Simulation summary

r2SCAN gives ordered SrSmGa0.75Al0.25O4 (P-1) an absolute CBM offset between spin channels of 0.00 eV, a splitting between the lowest and next conduction bands at the conduction band minimum of 0.27 eV, a minimum energy spacing between the highest and second-highest valence bands near the band edge of 0.00 eV, a lowest hole effective mass in any crystal direction of 0.76 mₑ, a splitting between the spin-up and spin-down valence band maxima of 0.00 eV and a splitting between the top two valence bands at the VBM of 0.01 eV.
r2SCANh predicts that Y16MnGa15O48 (Pm) has a calculated E_gap of 3.38 eV.
r2SCAN predicts that LaAsS (Pnma) has a D_calc of 5.67 g/cm^3, a ΔE vs. competing phases of -90 meV atom⁻¹, an atomisation energy per atom of 5.15 eV atom⁻¹ and a DOS(E_F) of 0.00 per eV per atom.
r2SCAN+rVV10 predicts that Cs2Ba2SrO4 (P-3m1) has a D_calc of 5.49 g/cm^3, a ΔE vs. competing phases of 26 meV atom⁻¹ and an atomisation energy per atom of 4.46 eV atom⁻¹.
r2SCAN predicts that Sr6Mo5O20(AsO4) (P-1) has a bulk modulus B_0 of 73 GPa.
r2SCAN predicts that Ti4Au6N3 (R-3m) has a D_calc of 13.08 g/cm^3, a ΔE vs. competing phases of 23 meV atom⁻¹, an atomisation energy per atom of 5.12 eV atom⁻¹ and a DOS(E_F) of 0.40 per eV per atom.
a learned potential, on slabs that it relaxed and DFT didn't gives Y6Fe13Sn (I4/mcm) an area-weighted surface energy of the Wulff shape (MLIP-relaxed slabs, no DFT relaxation) of 1.62 J/m2, a surface area share of the dominant form in the equilibrium morphology (slabs relaxed by ML potential, not DFT) of 30 %, a flatness of the Wulff construction from slabs optimized with a machine-learned interatomic potential and not with DFT of 1.4, an elongation of the equilibrium crystal shape from slabs relaxed with a machine-learned potential rather than DFT of 1 and a sphericity Ψ of the Wulff construction from slabs optimized with a machine-learned interatomic potential and not with DFT of 0.94.
r2SCAN gives Zr3O2 (P-3m1) a magnetic moment per atom of 0.00 μB per atom.
r2SCAN+rVV10 gives BiRu2O6 (P-31m) a bulk modulus B_0 of 150 GPa.
HSE06 gives Na3SbBr6 (P2_1/c) a calculated E_gap of 3.71 eV.
r2SCAN predicts that La3O3(O2)2 (C2/m) has a ΔE_f of -2.76 eV atom⁻¹.
When LaP3O9 (C2221) is measured, the volume is 13.90 Å³/atom (diffraction). r2SCAN predicts that LaP3O9 (C222_1) has a mean atomic volume of 14.0 Å³ per atom.